DFT results

We ran PET-OMAD-S (machine-learned potential) on CuAu-ordered Ga2SbAs (P-4m2) and found that its bulk modulus is 53 GPa. We ran PBEsol on cubic AsB (F$\bar{4}$3m, #216) (pressurized to 3 GPa) and found that its bulk modulus is 153 GPa. Experiment gives AsB (zinc blende, F-43m) at ambient pressure a bulk modulus of 148 GPa. When CdGeO$_3$ ilmenite is calculated with PBEsol, the bulk modulus is 166 GPa. We ran PET-OMAD-S (machine-learned potential) on monoclinic CaMg$_2$Sb$_2$ (C2/m, #12) and found that its bulk modulus is 40 GPa. We ran PET-OMAD-S (machine-learned potential) on anti-CdI2-type CTa$_2$ and found that its bulk modulus is 232 GPa. We ran PBEsol on BaHgO2 (R-3m) (-1.5% biaxial strain in the (0001) plane) and found that its bulk modulus is 56 GPa. We ran PBEsol on ScAlN2 (R3m) and found that its bulk modulus is 166 GPa. When antifluorite Na$_2$S (Fm$\bar{3}$m, #225) ((001) in-plane biaxial strain of +2%) is calculated with PBEsol, the bulk modulus is 26 GPa. Experiment gives unstrained Na2S (antifluorite, Fm-3m) a bulk modulus of 49.4 GPa. When tetragonal B$_2$NP (I$\bar{4}$2d, #122) is calculated with SevenNet-0 (machine-learned potential), the bulk modulus is 170 GPa. When orthorhombic O$_3$PbSr$_2$ (Immm, #71) is calculated with PBEsol, the bulk modulus is 76 GPa. When fluorite-type CoSi2 (Fm-3m) is calculated with PET-OMAD-S (machine-learned potential), the bulk modulus is 195 GPa. In the lab, CoSi2 (Fm-3m) shows a bulk modulus of 158 GPa (298 K, 660 Å film on Si(100), from fitted C11 and C12, Brillouin scattering). When cubic ordered AlSb$_{0.75}$P$_{0.25}$ (P$\bar{4}$3m, #215) is calculated with PET-OMAD-S (machine-learned potential), the bulk modulus is 57 GPa. We ran LDA on ZrCO4 (I41/amd) and found that its bulk modulus is 238 GPa. We ran PET-MAD-S 1.6 (machine-learned potential) on trigonal CN$_2$V$_2$W (P3m1, #156) and found that its bulk modulus is 303 GPa. When tetragonal B$_2$TaZr (P4/mmm, #123) is calculated with PBEsol, the bulk modulus is 215 GPa. We ran r²SCAN on tetragonal IrRu (P4/mmm, #123) and found that its bulk modulus is 360 GPa.